DFT results

crystal & space group & system & method & calculated band gap [eV] & observed \\
\hline
RuNiPt₂ & #123 & in the RuNiCu₂ lattice & WC & 0.00 & - \\
InBiOF5 & C2/m & on the lattice of InSbOF5 & GGA-PBEsol & 0.00 & - \\
FeO & #225 & +3.38% shear deformation between [110] and [001] & GGA-PBEsol & 0.00 & - \\
zincblende Si₀.₅Ge₀.₅ & - & +1% biaxial strain parallel to (001), zero out-of-plane strain & DFT-LDA & 0.36 & Si0.5Ge0.5 (alloy, amorphous): optical gap 1.45 eV (film, hydrogenated a-Si,Ge:H, about 50 at.% Ge, glow discharge, Tauc plot) \\
C & #227 & - & GGA-PBEsol & 4.03 & band gap 5.33 eV (diamond) \\
zinc-blende ScN & F-43m & - & GW (G₀W₀@LDA) & 3.56 & ScN (Fm-3m): band gap 0.9 eV \\
Al2CO & P-4m2 & - & PBE+D3(BJ) & 1.04 & - \\
BaS₂ & #15 & (001) in-plane biaxial strain of +3% & WC & 1.39 & BaS2 (C2/c): optical gap 2.7 eV (give or take 0.1, taken as an indirect gap, at room temperature, from a Tauc plot of transmittance, on a polycrystalline film) \\